With PET-MAD-S 1.6 (machine-learned potential), we obtain for rhombohedral ordered Ca$_{0.5}$Sr$_{0.5}$Se$_{0.5}$Te$_{0.5}$ (R3m) a volume of 31.6 Å3/atom.
Calculations on cubic Au$_2$MgSn (Fm$\bar{3}$m) with DFT-r2SCAN yield a volume of 19.4 Å3/atom.
With DFT-PBEsol, we obtain for trigonal ordered CaAuAs$_{0.5}$Sb$_{0.5}$ (P3m1) a volume of 22.8 Å3/atom.
With PET-OMat-S (machine-learned potential), we obtain for cubic AuLaPdY (F$\bar{4}$3m) a volume of 24.4 Å3/atom.
Calculations on rhombohedral ordered Zn$_{0.75}$Cd$_{0.25}$S$_{0.25}$Se$_{0.75}$ (R3m) with DFT-PBEsol yield a volume of 18.6 Å3/atom.
Experimentally, unstrained RuAl (Pm-3m) has a volume of 13.39 Å³/atom (diffraction). Calculations on B2 RuAl (Pm-3m) (-2.4% uniaxial strain along [001]) with r2SCAN+SOC yield a volume of 13.1 Å3/atom.
As measured, unstrained MnPt (P4/mmm) has a volume of 13.79 Å³/atom (diffraction). Calculations on tetragonal MnPt (P4/mmm) (uniaxial [001] strain of +0.8%) with MACE-MPA-0 (machine-learned potential) yield a volume of 15.0 Å3/atom.
With DFT-PBEsol, we obtain for tetragonal NiPt$_2$Zn (P4/mmm) a volume of 13.4 Å3/atom.
Calculations on monoclinic ordered Zn$_{0.25}$Cd$_{0.5}$Hg$_{0.25}$S$_{0.75}$Se$_{0.25}$ (Pm) with vdW-DF3-opt2 yield a volume of 24.9 Å3/atom.
With DFT-HSE06, we obtain for orthorhombic B$_2$NiY (Amm2) a volume of 13.6 Å3/atom.
With DFT-HSE06, we obtain for tetragonal BeGe$_2$MgP$_4$ (I$\bar{4}$) (-3.6% (001) biaxial strain) a volume of 18.8 Å3/atom.
With DFT-r2SCAN, we obtain for rhombohedral CdCl$_6$K$_2$Sn (R$\bar{3}$) a volume of 29.5 Å3/atom.
With r2SCAN+D3(BJ), we obtain for Ag2Zn3 (R-3m) a volume of 14.9 Å3/atom.
With DFT (LDA), we obtain for orthorhombic InMg$_2$ (Pmmn) a volume of 22.4 Å3/atom.
Calculations on monoclinic SSb$_2$Se$_2$ (C2/m) with r2SCAN+D3(BJ) yield a volume of 26.1 Å3/atom.
With rMS-RPBEl, we obtain for cubic barium aluminum niobate (Ba$_2$AlNbO$_6$) (Fm$\bar{3}$m) (uniaxial [111] strain of +1.2%) a volume of 13.0 Å3/atom.
With DFT-PBEsol, we obtain for CaZn2WAs4 (I-42m) a volume of 24.9 Å3/atom.
With DFT-PBEsol, we obtain for triclinic PdTe$_5$ (P$\bar{1}$) a volume of 27.8 Å3/atom.
With DFT-r2SCAN, we obtain for KTlCu4Nb2S8 (Pm) (+2% biaxial strain in the (100) plane) a volume of 24.3 Å3/atom.
When unstrained GaNiTi (P-62m) is measured, the volume is 14.08 Å³/atom (diffraction). Calculations on hexagonal GaNiTi (P$\bar{6}$2m) (+0.5% (10$\bar{1}$0) biaxial strain) with DFT-r2SCAN yield a volume of 13.7 Å3/atom.
Calculations on monoclinic ordered Sr$_{0.75}$Ca$_{0.25}$Sb$_2$ (Cm) with PET-OMat-S (machine-learned potential) yield a volume of 31.8 Å3/atom.
With DFT-r2SCAN, we obtain for monoclinic ordered Mg$_{0.5}$Zn$_{0.25}$Cd$_{0.25}$Se (Cm) a volume of 26.0 Å3/atom.
With DFT-r2SCAN, we obtain for monoclinic Hf$_2$N$_4$Zr (C2/m) a volume of 13.3 Å3/atom.
With HSE06+D3(BJ), we obtain for monoclinic S$_4$Se$_2$Ti$_3$ (C2/m) a volume of 18.8 Å3/atom.